Q: What does DFT (r2SCAN) give for Ga₂CuPd₄Y (P4/mmm, #123)?
A: The theoretical bandgap energy is 0.0 eV.

Q: What does DFT (PBEsol) give for BiZn₂Sr₂SbF₂ (P4mm, #99) (on the lattice of Ba2Zn2BiSbF2)?
A: The theoretical bandgap energy is 0.0 eV.

Q: What does hybrid DFT (HSE06) give for Ga₂In₅As₇ (I-4m2, #119)?
A: The theoretical Eg^dir is 0.483 eV and the orientationally averaged effective hole mass (harmonic average) is 0.074 m₀.

Q: What does DFT (PBEsol) give for CuAsS (P-3m1, #164) (remark: without LO-TO splitting)?
A: The highest phonon wavenumber at q = 0 (without LO–TO splitting) is 352 cm-1.

Q: What does vdW-DF-cx give for TaSi₄C₅ (P3m1, #156)?
A: The theoretical bandgap energy is 0.0 eV.

Task: estimate the MS0 result for In₃BP₄ (P-4m2, #115).
Answer: theoretical bandgap energy 0.8 eV

Task: estimate the HSEsol result for BaPbS2 (Pm).
Answer: theoretical Eg^dir 1.714 eV

Q: What does LAK give for In3GaSb4 (R3m)?
A: The theoretical bandgap energy is 0.0 eV.

Q: What does MS1 give for Au3Cu (Pm-3m)?
A: The volume per atom is 16 Å3/atom.
Experimentally, it has a volume of 15.58 Å³/atom (diffraction).

Q: What does DFT (r2SCAN) give for GeSiO₄ (Cmmm, #65) (remark: without LO-TO splitting)?
A: The highest phonon wavenumber at q = 0 (without LO–TO splitting) is 906 cm-1.

Q: What does r2SCAN+SOC give for RuMnW₂ (Fm-3m, #225)?
A: The net magnetic moment μ is 0.6 Bohr magnetons per atom.

Task: estimate the PET-OMat-S (machine-learned potential) result for B₅N₂P₂As (I-4m2, #119) (at 2.5 GPa).
Answer: lowest optical-branch frequency at the BZ center (negative for an imaginary mode) 167.0 cm-1

Task: estimate the B1WC result for ZnHg₂CdTe₄ (P-4m2, #115) (-1% biaxial strain in the (110) plane).
Answer: theoretical Eg^dir 0.667 eV

Task: estimate the rVV10 result for Sc₂NiS₄ (C2/m, #12) (remark: not the ground state).
Answer: volume per atom 20 Å3/atom

Task: estimate the TPSSh result for CaGeP₂O₈ (C2/m, #12).
Answer: theoretical bandgap energy 5.6 eV

Q: What does DFT (PBEsol) give for ZnCd₂BeS₄ (R3m, #160)?
A: The effective mass of electrons is 0.18 m₀.

Task: estimate the DFT (PBEsol) result for In₂Ni₃Ge (P6/mmm, #191) (-0.8% biaxial strain in the (11-20) plane).
Answer: lowest optical-branch frequency at the BZ center (negative for an imaginary mode) -26.79 cm-1

Task: estimate the DFT (PBEsol) result for ZrMoGe4 (Cmmm).
Answer: average DOS within approximately ±0.2 eV of the Fermi level 0.392 states/eV per atom, directionally averaged bare plasma frequency 4.745 eV and orientation-averaged ρλ product 14.47 10⁻¹⁶ Ω m²

Task: estimate the DFT (LDA) result for TiPbF₆ (Fm-3m, #225) (+3% uniaxial strain along [001]) (remark: doubtful).
Answer: extraordinary minus ordinary refractive index -0.004

Task: estimate the GAM result for Mg₂GeSiN₄ (I-4, #82).
Answer: volume per atom 11 Å3/atom

Task: estimate the DFT (LDA) result for Sn2P2Te5 (P-3m1) (remark: without LO-TO splitting).
Answer: highest phonon wavenumber at q = 0 (without LO–TO splitting) 250 cm-1

Q: What does rMS-RPBEl give for Mg2Y3Li (P4/mmm)?
A: The average DOS within approximately ±0.2 eV of the Fermi level is 1.183 states/eV per atom.

Task: estimate the PET-MAD-S 1.6 (machine-learned potential) result for In₆BAs₇ (R3m, #160).
Answer: ΔHf -0.2 eV/atom

Task: estimate the rev-vdW-DF2 result for TaRb₂SI₅ (I4mm, #107).
Answer: ΔHf -1.3 eV/atom

Task: estimate the PBEsol+DMFT result for MoVS2Se2 (P3m1) (at 2 GPa).
Answer: theoretical bandgap energy 0.0 eV

Task: estimate the r2SCAN+rVV10 result for CoFe₂ (I4/mmm, #139) (at 16 GPa).
Answer: volume per atom 11 Å3/atom

Q: What does DFT (PBEsol) give for CdSr₂Se₂F₂ (P-4m2, #115) (remark: doubtful: two programs disagree under PBEsol)?
A: The extraordinary minus ordinary refractive index is -0.219.

Q: What does hybrid DFT (HSE06) give for Ni₂AlRu₃ (P3m1, #156)?
A: The elastic stiffness constant C44 is 99.65 GPa, the Poisson's ratio from the Hill-averaged bulk and shear moduli is 0.289, the vL (polycrystal) is 6.466 km/s, the transverse sound velocity vt of the polycrystalline aggregate is 3.522 km/s and the elastic-constant Debye temperature TD is 503.8 K.

Q: What does DFT (PBEsol) give for Zn₂Cu₄SiGeS₈ (Pm, #6)?
A: The effective mass of electrons is 0.20 m₀.

Task: estimate the PET-OMat-S (machine-learned potential) result for BaSrHgP2 (Cmc21).
Answer: lowest optical-branch frequency at the BZ center (negative for an imaginary mode) 46.46 cm-1

Task: estimate the v2-sregTM result for NbSi2 (Cmcm) (-1.2% biaxial strain in the (001) plane).
Answer: theoretical bandgap energy 0.0 eV
Experimentally, unstrained NbSi2 (phase not stated) has a band gap of 0 eV (metallic, no gap).

Task: estimate the hybrid DFT (HSE06) result for CuNbTaHf (F-43m, #216).
Answer: volume per atom 17 Å3/atom